DFT results

crystal; symmetry; case; method; volume [Å³/atom]; experimental value
monoclinic LiFeBr2I2; C2, #5; -; r2SCAN meta-GGA; 36.2; -
tetragonal Ag8Sn; I4/mmm, #139; -; DFT-LDA; 16.7; -
La4FeCuCo2Ge8; Cm; -3% biaxial strain in the (001) plane; PET-OMAD-S (machine-learned potential); 18.3; -
tetragonal Ti2CrN3; I4/mmm, #139; -2.25% biaxial strain in the (001) plane; LAK; 9.3; -
Ca2IrBiO6; R-3; -; r2SCAN meta-GGA; 13.4; -
tetragonal GdMnRuGe2; I-4m2, #119; -; DFT (PBEsol); 17.0; -
rock-salt ScSe; Fm-3m, #225; -1.5% biaxial strain in the (111) plane; SevenNet-0 (machine-learned potential); 20.4; unstrained ScSe (Fm-3m): volume = 20.09 Å³/atom (diffraction)
Bi4As2Se3; P-3m1; -; HSE06+D3; 27.9; -